With r2SCAN, we obtain for a sheet of Sb4S3Se3 (+4% biaxial strain in its plane) a directionally averaged hole effective mass (harmonic mean) of 0.484 m0, an E_strained − E_unstrained of 13.73 meV atom⁻¹ and a mean in-plane 2D stress (positive = tensile) of 1.395 N/m. With r2SCAN+rVV10, we obtain for TiMnTe4 in C2/m (at 8 GPa) a longest Ti–neighbour distance in the first coordination sphere of 2.694 Å and a dilatation ΔV/V of -14.46 %. With SevenNet-0 (machine-learned potential), we obtain for NaBaCdSb in P-43m an atomic volume of 34.0 A^3/atom. With PBEsol, we obtain for Au2AgSn in R3m a lowest optical-branch frequency at the BZ center (negative for an imaginary mode) of 60.16 cm-1. With TPSS, we obtain for MgCdZn2Te4 in I-4m2 (remark: doubtful: it includes the strain energy of another functional's geometry) a formation energy per atom of -0.35 eV atom⁻¹. Calculations on OsCl4 in Cmmm (+1% biaxial strain in the (001) plane) with evGW@r2SCAN yield a calculated band-gap energy of 3.04 eV. With PBEsol, we obtain for CrWO4 in P-1 an atomic volume of 10.3 A^3/atom. With mBEEF, we obtain for CrTe2 in C2/m (spins parallel) an atomic volume of 27.3 A^3/atom. Calculations on Tl2O in R-3m (+1.5% uniaxial strain along [11-20]) with PET-MAD-S 1.6+D3(BJ) (machine-learned potential) yield an atomic volume of 23.1 A^3/atom. As measured, unstrained Tl2O (R-3m) has a volume of 22.51 Å³/atom (diffraction). With r2SCAN, we obtain for Re3Ru in Imm2 (-3.6% uniaxial strain along [001], other dimensions held) an average DOS within approximately ±0.2 eV of the Fermi level of 0.687 states/eV per atom, a ⟨vF⟩ of 5.280 10⁵ m/s, an E_strained − E_unstrained of 41.46 meV atom⁻¹ and a uniaxial stress (tension positive) of -26.66 GPa. Calculations on Ge in P43212 (+1% biaxial strain in the (001) plane) with GFN1-xTB (tight binding) yield an atomic volume of 22.6 A^3/atom. In the lab, unstrained Ge (P43212) shows a volume of 20.45 Å³/atom (diffraction). Calculations on Pt7Ni in Fm-3m (spins ferromagnetic) with BEEF-vdW (remark: doubtful: it includes the strain energy of another functional's geometry) yield a formation energy per atom of 0.01 eV atom⁻¹. Calculations on Nb4Al3 in P6/mmm with LDA (remark: doubtful: it includes the strain energy of another functional's geometry) yield a formation energy per atom of -0.27 eV atom⁻¹. Calculations on Pd2InPb3 in Fmm2 with optPBE-vdW yield an atomic volume of 23.9 A^3/atom. Calculations on MgZn4S3Se2 in R3m with r2SCAN yield an atomic volume of 21.4 A^3/atom. With LDA, we obtain for Mg3Hg2Se5 in I-4m2 an electron effective mass m* of 0.09 m0. With BEEF-vdW, we obtain for Ti6MnCo in Fmmm an average DOS within approximately ±0.4 eV of the Fermi level of 1.313 states/eV per atom. With PBEsol, we obtain for PuSn3 in Pm-3m (remark: not the ground state) a ΘD (elastic) of 222.0 K. With PBEsol, we obtain for Mg2ScPd9 in R-3m a calculated band-gap energy of 0.00 eV. Calculations on ZrPt5Co2 in I4/mmm (spins alternating (100) planes) with HSE06 yield an atomic volume of 15.2 A^3/atom. Calculations on Ba2SrRuO6 in R-3 with sX-LDA yield a largest local spin magnetic moment μ_spin of 1.792 μB. With HSE06, we obtain for BiCrF6 in R-3 (remark: doubtful: two programs disagree under PBEsol) a unit-cell parameter a of 5.622 Å. Calculations on Mn3Si2Te6 in P-31c with PBEsol (remark: not the ground state) yield a calculated band-gap energy of 0.00 eV. With HSE06+D3, we obtain for C10H10O4S2 in P-1 (at 6 GPa) a calculated lowest direct band-gap energy E_dir of 3.880 eV and a directionally averaged hole effective mass (harmonic mean) of 1.069 m0. Calculations on C3H5N9 in P-1 (at 4.5 GPa) with PBE0 yield a calculated lowest direct band-gap energy E_dir of 5.101 eV. With AM05, we obtain for Zr2N2Te in Immm (+3% biaxial strain in the (001) plane) (remark: doubtful: the gap is so narrow that the bands may be crossed or inverted) a calculated band-gap energy of 0.06 eV. Calculations on Al5NAs2Sb2 in R3m with PBEsol yield a formation energy per atom of -0.16 eV atom⁻¹. Calculations on CaAu4P2 in R-3m with MS2 yield an average DOS within approximately ±0.2 eV of the Fermi level of 0.179 states/eV per atom. Calculations on half-Heusler VCoGe with r2SCAN yield a unit-cell parameter a of 5.469 Å, a mass density of 7.412 g cm⁻³ and a mean nearest-neighbour distance of 2.368 Å. Calculations on Rb2HfCl4Br2 in C2/m with LDA (remark: doubtful) yield a directionally averaged hole effective mass (harmonic mean) of 1.046 m0. With HSE06, we obtain for Ge4Se3Te in R3m a calculated band-gap energy of 0.67 eV. Calculations on AgAuGa2O4 in C2 with MACE-MPA-0+D3(BJ) (machine-learned potential) (remark: without LO-TO splitting) yield a highest-frequency Γ mode without LO–TO splitting of 681 cm-1.